Computed values

At the rev-vdW-DF2 level, WSSe (P3m1) (fixed GeSSe cell) shows a theoretical band gap of 0.00 eV. In the lab, WSSe (R3m) shows an optical gap of 1.77 eV (film, 1 layer, 295 K, micro-photoluminescence peak). At the HSE06@PBE level, AlBN2 (P3m1) ((0001) biaxial strain, ε = -2%) shows a theoretical band gap of 5.24 eV. At the PBE0@PBE level, zinc zirconate (R3c) shows a theoretical band gap of 6.38 eV. According to DFT-PBEsol, BeCd3S2Se2 (P3m1) has a theoretical band gap of 0.84 eV. According to DFT-r2SCAN, GaAlN2 (P3m1) (-1.5% biaxial strain in the (0001) plane) has a theoretical band gap of 3.08 eV. According to HSE06@PBE, InI (Cmcm) (-1.6% uniaxial strain along [010]) has a theoretical band gap of 1.64 eV. At the DFT-PBE level, Li3Ni3TeO8 (R-3m) ((0001) biaxial strain, ε = -2.4%) shows a theoretical band gap of 0.00 eV. At the HSEsol level, Ba2TiSnO6 (Amm2) ([001] axis strained uniaxially by +0.8%) shows a theoretical band gap of 3.69 eV. According to HSE06@PBE, Ge3Si3N8 (Pm) ((100) biaxial strain, ε = +1.5%) has a theoretical band gap of 4.57 eV. According to HSE06@PBE, GeSi5C6 (P3m1) has a theoretical band gap of 2.07 eV. According to DFT-r2SCAN, Ga4As3P (P-43m) has a theoretical band gap of 1.25 eV. As measured, Ga4As3P (alloy, F-43m) has a band gap of 1.72 eV (film, photoluminescence). According to DFT-PBEsol, Sc7AlN8 (Cm) (fixed In7AlN8 cell) has a theoretical band gap of 2.82 eV. At the DFT-PBE level, calcium hydride (Fm-3m) shows a theoretical band gap of 0.20 eV. At the HSE06@PBE level, SnSiO4 (P-421m) shows a theoretical band gap of 3.58 eV. According to PW91, Ni2AuPb (Fm-3m) has a theoretical band gap of 0.00 eV. According to DFT-HSE06, Mg3Cd2O5 (Immm) (on the lattice of Mg3Zn2O5) has a theoretical band gap of 3.28 eV. At the DFT-r2SCAN level, Ge2Sn (P3m1) shows a theoretical band gap of 0.00 eV. At the PBE0@PBE level, a sheet of tin diselenide (fixed SnS2 cell) shows a theoretical band gap of 1.84 eV. According to DFT-PBEsol, Ga5AlN6 (P31m) ((0001) biaxial strain, ε = +4.5%) has a theoretical band gap of 1.65 eV. According to GLLB-SC, 3R-molybdenum diselenide (R3m) ((0001) biaxial strain, ε = -3%) has a theoretical band gap of 1.34 eV. Experiment gives MoSe2 (3-layer polytype, R3m) an optical gap of 1.51 eV (nanostructure, 2 layers, photoluminescence). At the DFT-PBE level, Sc3AlN4 (P-6m2) shows a theoretical band gap of 1.01 eV. At the B3LYP level, alpha-VSO5 (without spin polarization) shows a theoretical band gap of 0.00 eV. At the DFT-PBE level, Pb2ZnSe3 (I4/mmm) shows a theoretical band gap of 0.00 eV. At the DFT-PBEsol level, nickel(II) sulfide (Cmc21) (fixed MnS cell) shows a theoretical band gap of 0.00 eV. Experiment gives unstrained NiS (hexagonal NiAs-type, low-temperature phase, P63/mmc) a band gap of 0.15 eV (single crystal, optical reflectivity).